1. BaScIn<sub>2</sub>O<sub>6</sub> (space group R-3, #148): MACE-MPA-0 (machine-learned potential) (remark: without LO-TO splitting) highest phonon wavenumber at q = 0 (without LO–TO splitting) 558 cm^-1
2. AgAuGa<sub>2</sub>Se<sub>4</sub> (space group I-4, #82), +1.5% uniaxial deformation along [100]: SG4 V/N 24.2 Å3/atom
3. C<sub>8</sub>H<sub>12</sub>S<sub>4</sub> (space group P-1, #2), 1 GPa: LDA conduction-band effective mass 2.04 m_e
4. VCu<sub>2</sub> (space group Immm, #71): HSE06 E<sub>form</sub> 0.19 eV per atom
5. CaPt2ZnGa (space group P4/nmm): r2SCAN D(E) averaged from about 0.2 eV below to about 0.2 eV above E<sub>F</sub> 0.348 states/eV per atom, Hill-averaged shear modulus G<sub>H</sub> 32.70 GPa, Hill Young's modulus E<sub>H</sub> 89.72 GPa, elastic stiffness constant C<sub>11</sub> 144.0 GPa, elastic stiffness constant C<sub>12</sub> 92.23 GPa, elastic stiffness constant C<sub>13</sub> 103.5 GPa
6. GaAlNBi (space group Pmn2<sub>1</sub>, #31): r2SCAN+D3(BJ) E<sub>form</sub> -0.18 eV per atom
7. Pd<sub>3</sub>Si (space group Pm-3m, #221), keeping the Ni<sub>3</sub>Si lattice: HSE06 calculated E<sub>g</sub> 0.00 eV
8. C4H12I4N2 (space group P-1), at 3 GPa: rVV10 V/N 12.5 Å3/atom; vs measured: C4H12I4N2 (P-1) at ambient pressure: volume = 14.31 Å³/atom (85 K, diffraction)
9. Sc<sub>3</sub>TeS<sub>2</sub> (space group P-3m1, #164): r2SCAN+D3(BJ) a 3.759 Å, unit cell dimension c 21.89 Å, D<sub>calc</sub> 4.049 g cm⁻³, average nearest-neighbor distance ⟨d<sub>NN</sub>⟩ 2.671 Å, minimum first-shell distance around Te 2.873 Å, distance from tellurium to the furthest atom in its first coordination sphere 2.941 Å
10. CaVIrGe2 (space group I-4m2): LDA V/N 17.1 Å3/atom
11. Li<sub>2</sub>HgSiSe<sub>3</sub>Te (space group Cm, #8): r2SCAN hole effective mass m<sub>h</sub>* harmonically averaged over directions 0.889 m_e
12. dipotassium peroxide (KO) (space group Cmce, #64), +1.5% uniaxial deformation along [100]: PBEsol calculated E<sub>g</sub> 2.45 eV
13. Co3Pd2Ni3 (space group P3m1): PBEsol magnetization M 0.99 μ_B/atom
14. carbon diselenide (CSe<sub>2</sub>) (space group P4<sub>2</sub>/mnm, #136), 4 GPa: r2SCAN+D3(BJ) V/N 23.0 Å3/atom
15. scheelite-type lead(II) tungstate, +1% uniaxial deformation along [001]: r2SCAN hole effective mass m<sub>h</sub>* harmonically averaged over directions 1.453 m_e, strain energy E<sub>s</sub> 0.232 meV/atom, applied uniaxial stress (σ > 0 for tension) 0.677 GPa
16. Cu<sub>2</sub>NiSn<sub>3</sub> (space group Cmmm, #65): r2SCAN D(E) averaged from about 0.2 eV below to about 0.2 eV above E<sub>F</sub> 0.403 states/eV per atom, Hill-averaged shear modulus G<sub>H</sub> 35.45 GPa, Hill Young's modulus E<sub>H</sub> 94.76 GPa, Poisson's ratio (Voigt–Reuss–Hill average) 0.337, longitudinal wave velocity of the polycrystalline aggregate 4.185 km/s, polycrystalline shear wave velocity 2.077 km/s
17. TlGeTe3 (space group P-31m): r2SCAN calculated E<sub>g</sub> 0.00 eV
18. Sc<sub>3</sub>As<sub>2</sub>Se (space group P-3m1, #164): WC D(E) averaged from about 0.2 eV below to about 0.2 eV above E<sub>F</sub> 0.297 states/eV per atom
19. K<sub>3</sub>NiO<sub>2</sub> (space group P4<sub>2</sub>/mnm, #136), ε<sub>biax</sub> = -3% in the (110) plane, all other strains zero: HSE06 max. atomic spin moment m<sub>s</sub> 0.926 μ_B
20. CuWO<sub>3</sub>F<sub>2</sub> (space group P2<sub>1</sub>/m, #11), 4 GPa: HSE06 magnetization M 0.14 μ_B/atom
21. Ta<sub>3</sub>Mo<sub>5</sub> (space group P4/mmm, #123): HSE12s elastic stiffness constant C<sub>33</sub> 438.8 GPa, elastic stiffness constant C<sub>44</sub> 74.05 GPa, Poisson's ratio (Voigt–Reuss–Hill average) 0.326, longitudinal wave velocity of the polycrystalline aggregate 5.522 km/s, polycrystalline shear wave velocity 2.808 km/s, Debye temperature (elastic) 370.3 K
22. monoclinic indium orthoniobate, +1.5% uniaxial deformation along [010]: GW (G0W0 from HSE06) onset energy of strong light absorption (abs. coeff. 10/μm) 5.609 eV, reflectance at 589 nm 12.81 %, 589 nm refractive index 2.115, imaginary refractive index (589 nm) 0.000, 193 nm refractive index 3.118, imaginary refractive index (193 nm) 1.177
23. ordered GaInTe<sub>2.5</sub>Se<sub>0.5</sub> (space group P1, #1): PBEsol calculated minimum direct band gap 0.473 eV
24. CsMgAlP<sub>2</sub> (space group C2/m, #12): HSE06 E<sub>form</sub> -0.69 eV per atom